OsRh2Ir2Pt (P4mm) | r²SCAN | heat of formation -0.01 eV/atom
SrLa2Al3O9 (P4/mmm), neutral O vacancy defect | r²SCAN | net moment change per monovacancy (ΔM_vac) -2.24 μB
Ca3SiO (R-3) | HSE | cell volume per atom 23.4 Å³/atom; vs measured: Ca3SiO (Pnma): volume 20.98 Å³/atom (diffraction)
CrMn4Si2 (P4/nmm), (001) surface, slab: large | RPBE | DFT (RPBE) adsorption energy for C* 2.05 eV | DFT (RPBE) adsorption energy for O* -0.31 eV | DFT-RPBE ΔΔE_ads(C − O) 2.36 eV
Li2Ag4Be3Ge3S12 (Pc) | HSE | heat of formation -0.70 eV/atom
LiMg6Zn3Be3ScS14 (Pm) | r²SCAN | modulus of rigidity 36 GPa | modulus of elasticity in tension 94 GPa
ZrIrZn (Cmcm), (001) surface | DFT-LDA | workfunction 4.78 eV
Ba3O (C2221) | r²SCAN | cell volume per atom 39.6 Å³/atom
NaTi3Ru2IrAlBi (I-4m2) | GGA-PBEsol | net magnetization 0.00 μB/atom
PaCr4C4 (I4/m) | r²SCAN | mass density 8.18 g cm⁻³ | ΔE vs. competing phases -42 meV per atom | cohesive energy per atom 5.83 eV/atom | DOS at EF 0.52 per eV per atom
Sr15SiO16 (R3m), neutral Sr vacancy | r²SCAN | net moment change per monovacancy (ΔM_vac) 0.00 μB
Li15Au17 (Fm-3m) | r²SCAN | mass density 11.89 g cm⁻³ | ΔE vs. competing phases 13 meV per atom | cohesive energy per atom 3.06 eV/atom | DOS at EF 0.19 per eV per atom
NiHfO3 (R-3), (0001) face | r2SCAN+U | surface formation energy 1.00 J m⁻²
Sb4Te7 (R-3m) | r2SCAN+D4 | heat of formation -0.07 eV/atom
LiGaSn (P6_3mc) | r²SCAN | heat of formation -0.28 eV/atom
CuInS2 (Pna2_1) | HSE | net magnetization 0.00 μB/atom
ordered ZnGe0.5Si0.5As2 (I-4) | r2SCAN+rVV10 | modulus of rigidity 46 GPa | modulus of elasticity in tension 115 GPa
monoclinic MnV2O6 | r2SCAN+U | mass density 4.13 g cm⁻³ | ΔE vs. competing phases -17 meV per atom
TaFeGe (F-43m), (2 1 0) face | r²SCAN | workfunction 4.33 eV
Li31MnO8SCl15 (P4mm) | HSE | theoretical band gap 4.61 eV
stannite-type Cu2HgSiTe4, (0 0 1) face | r²SCAN | ionization potential (IP) 4.75 eV
SrZn2 (Imma), compare: elements | DFT-LDA | LDA equilibrium volume 21.36 Å³/atom | LDA formation energy -0.238 eV/atom; vs measured: volume 24.28 Å³/atom (diffraction)
AgBeAlTe3 (C222_1) | r2SCAN+rVV10 | mass density 5.29 g cm⁻³ | ΔE vs. competing phases 41 meV per atom | cohesive energy per atom 3.41 eV/atom
Cu2BeSiSe2S2 (C2) | HSE | net magnetization 0.00 μB/atom
Zn2Fe3RhO8 (R-3m) | r2SCAN+U | bulk elastic modulus 189 GPa
Zr3As (P4/nmm), (0 0 1) face | r²SCAN | surface formation energy 0.61 J m⁻²
Y4Cu2Te3 (P-3m1), (01-12) face | r²SCAN | workfunction 3.14 eV
DyMg (Pm-3m), (1 1 0) face | r²SCAN | workfunction 3.66 eV
In2Ga3AlAs6 (P1), (1 -1 0) face | r2SCAN+rVV10 | surface formation energy 0.79 J m⁻²
Fe3Co8Ni12B6 (Fm-3m) | r²SCAN | net magnetization 0.80 μB/atom
Tc3CO (P-3m1), (0001) face | r²SCAN | workfunction 7.03 eV
Zr5TlB8Bi (P-6m2) | r2SCAN+rVV10 | heat of formation -0.89 eV/atom